DFT results

compound & space group & expt. & method & result \\
\hline
orthorhombic C6H6AgClO4 & Cmcm & - & r²SCAN+rVV10 & bulk modulus 23 GPa \\
rhombohedral Au4Mg3Ge & R-3m & - & r2SCAN & mean Mg Bader volume 5.7 Å³; mean Au Bader volume 26.7 Å³; mean Ge Bader volume 17.4 Å³ \\
monoclinic C4H4N2O3 & P21/c & - & r²SCAN+rVV10 & formation energy from the elements -0.60 eV atom⁻¹ \\
orthorhombic SnNiGd & Pnma & volume 20.76 Å³/atom (diffraction) & r2SCAN & average volume per atom 20.6 Å³/atom \\
orthorhombic TcAgLi2F8 & Cmmm & - & r2SCAN & lithium electric field gradient (V_zz) -0.07 ×10²¹ V/m²; η_Q(Li) 0.25; Li NQCC (absolute value) 0.067 MHz; highest zero-field quadrupole resonance frequency of the Li nuclei 0.034 MHz; silver electric field gradient (V_zz) 10.4 ×10²¹ V/m²; η_Q(Ag) 0.34 \\
monoclinic Sn2Sr2As2P & C2/m & - & r²SCAN+rVV10 & closest Sn–P contact distance 2.63 Å; closest Sn–As contact distance 2.67 Å; closest Sr–P contact distance 3.06 Å \\
triclinic SnSr3N & P-1 & - & r²SCAN+rVV10 & calculated minimum direct band gap with spin-orbit coupling 0.58 eV \\
orthorhombic Cr2Ca3O7 & Cmc21 & - & HSE06 & calculated minimum direct band gap 2.46 eV \\
Ag3Bi3MnSe8 & R-3m & - & r²SCAN+rVV10 & volume dependence of the magnetic moment, ∂ln m/∂ln V -0.03; B 55.7 GPa \\
cubic In7Br9 & Pa-3 & - & r²SCAN+rVV10 shifted to the HSE06 gap & long-wavelength refractive index 2.41; high-frequency dielectric constant 5.83; n at 589 nm 2.66; direct absorption edge (α = 1 μm⁻¹) 2.43 eV; calculated onset–gap separation (E_onset − E_gap) 0.40 eV; direct absorption edge (α = 10 μm⁻¹) 2.75 eV \\
tetragonal In2Ag2Sr & I4/mmm & - & r2SCAN & lightness in the CIE L*a*b* color space 90; CIELAB a* -3; yellowness (b*) 16; C* (CIELAB color) 17 \\
hexagonal PtNiLa2P2 & P-6m2 & - & r2SCAN & Fermi-level DOS projected onto La 5d orbitals (per eV per La atom) 0.53; Fermi-level DOS projected onto La 4f orbitals (per eV per La atom) 0.045; Fermi-level DOS projected onto Ni 3d orbitals (per eV per Ni atom) 0.18; Fermi-level DOS projected onto Pt 5d orbitals (per eV per Pt atom) 0.14; Fermi-level DOS projected onto P 3p orbitals (per eV per P atom) 0.13 \\
orthorhombic Bi2ZnSr2 & Ibam & - & r²SCAN+rVV10 & strontium electric field gradient (V_zz) -1.50 ×10²¹ V/m²; η_Q(Sr) 0.86; Sr NQCC (absolute value) 11.0 MHz; highest zero-field quadrupole resonance frequency of the Sr nuclei 1.73 MHz; zinc electric field gradient (V_zz) 1.08 ×10²¹ V/m²; η_Q(Zn) 0.16 \\
rhombohedral ordered Ba0.5Ca0.5InCl3 & R3 & - & r²SCAN+rVV10 & Ca NQCC (absolute value) 0.913 MHz; highest zero-field quadrupole resonance frequency of the Ca nuclei 0.196 MHz \\
monoclinic Ru2Ta6Ti & C2/m & - & r2SCAN & plasma frequency ω_p 4.83 eV; root mean square (RMS) electron velocity on the Fermi surface 4.97 ×10⁵ m/s; ρλ 11.2 ×10⁻¹⁶ Ω m²; min. plasma freq. 4.03 eV; largest intraband plasma frequency 5.87 eV; resistivity–mean free path product along the best axis 7.39 ×10⁻¹⁶ Ω m² \\
trigonal ReRb2F6 & P-3m1 & - & r2SCAN & average volume per atom 16.5 Å³/atom \\